Simulation summary

Calculations on Sc2HfIn in P4/mmm with r2SCAN meta-GGA yield a mean density of states in a window of roughly ±0.2 eV centred on E_F of 0.881 states/eV per atom, an average electron speed at the Fermi level of 3.433 10⁵ m/s, a modulus of rigidity (Hill average) of 46.20 GPa, an aggregate Young's modulus Y (VRH) of 115.8 GPa, a second-order elastic constant C11 of 142.7 GPa and a second-order elastic constant C12 of 26.30 GPa.

With optB88-vdW, we obtain for Hf3Zr3PtSb2 in P-62m a mean density of states in a window of roughly ±0.2 eV centred on E_F of 0.666 states/eV per atom.

Calculations on IrSnTe4 in #10 with MS0 yield a mean density of states in a window of roughly ±0.2 eV centred on E_F of 0.339 states/eV per atom.

Calculations on MnAu6Ag2 in C2/m (+1.2% biaxial strain in the (100) plane) with MGGAC yield a mean density of states in a window of roughly ±0.2 eV centred on E_F of 0.277 states/eV per atom, a degree of spin polarisation around E_F of 1.31 % and a maximum local spin moment of 4.304 μ_B.

With LAK, we obtain for RuCu2Al3 in #164 a mean density of states in a window of roughly ±0.2 eV centred on E_F of 0.305 states/eV per atom.

With r2SCAN+rVV10, we obtain for MoSeTe in #156 (on the lattice of MnSeTe) a mean density of states in a window of roughly ±0.2 eV centred on E_F of 0.492 states/eV per atom, an average electron speed at the Fermi level of 1.821 10⁵ m/s, a modulus of rigidity (Hill average) of 33.01 GPa, an aggregate Young's modulus Y (VRH) of 80.91 GPa, a second-order elastic constant C11 of 98.66 GPa and a second-order elastic constant C12 of 23.42 GPa.

With DFT-LDA, we obtain for Mo2IrAg2Pt3 in Pmm2 (-3% uniaxial strain along [001], other dimensions held) a mean density of states in a window of roughly ±0.2 eV centred on E_F of 0.897 states/eV per atom.

With HSE06 hybrid DFT, we obtain for Ag2CuAl4 in R3m (remark: doubtful) a mean density of states in a window of roughly ±0.2 eV centred on E_F of 0.246 states/eV per atom.

With HSE06 hybrid DFT, we obtain for W4CuAgGa2 in Pm (+1.5% biaxial strain in the (001) plane) a mean density of states in a window of roughly ±0.2 eV centred on E_F of 0.317 states/eV per atom, an E_strained − E_unstrained of 4.151 meV atom⁻¹ and an average in-plane stress (σ_xx + σ_yy)/2 (tensile > 0) of 3.756 GPa.

Calculations on RuI3 in #148 with HSE06 hybrid DFT yield a mean density of states in a window of roughly ±0.2 eV centred on E_F of 1.002 states/eV per atom.

With WC, we obtain for YbPt in #221 (+2.4% biaxial strain in the (111) plane, other dimensions held) (remark: doubtful: the average over energy may be far from the value at the Fermi level itself, and can even change the other way) a mean density of states in a window of roughly ±0.2 eV centred on E_F of 10.92 states/eV per atom.

Calculations on Ti3MoAl2 in #164 with MS-B86bl (remark: doubtful: the average over energy may be far from the value at the Fermi level itself, and can even change the other way) yield a mean density of states in a window of roughly ±0.2 eV centred on E_F of 0.409 states/eV per atom.

Calculations on CoPt in #164 with PBEsol+SOC yield a mean density of states in a window of roughly ±0.2 eV centred on E_F of 0.744 states/eV per atom, a maximum local spin moment of 1.829 μ_B and a maximum absolute site-resolved orbital moment m_orb of 0.082 μ_B. In experiments on CoPt (P4/mmm), the ordered moment is 1.7 μB (for Co, on a powder).

Calculations on ScHf2VC4 in #10 (-1.5% biaxial strain in the (010) plane) with r2SCAN meta-GGA yield a mean density of states in a window of roughly ±0.2 eV centred on E_F of 0.169 states/eV per atom and an average in-plane stress (σ_xx + σ_yy)/2 (tensile > 0) of -8.491 GPa.

Calculations on D019 Mn3Sn (at 2 GPa) with EV93 yield a mean density of states in a window of roughly ±0.2 eV centred on E_F of 0.758 states/eV per atom, a degree of spin polarisation around E_F of -20.06 % and a maximum local spin moment of 3.301 μ_B. Experiment gives Mn3Sn (hexagonal, AB-stacked breathing kagome, P63/mmc) at ambient pressure an ordered moment of 3 μB (for Mn, neutron diffraction).

With r2SCAN+SOC, we obtain for TiTaNbCo in #216 (on the lattice of TiTaMoCo) a mean density of states in a window of roughly ±0.2 eV centred on E_F of 0.876 states/eV per atom, a maximum local spin moment of 0.578 μ_B and a maximum absolute site-resolved orbital moment m_orb of 0.043 μ_B.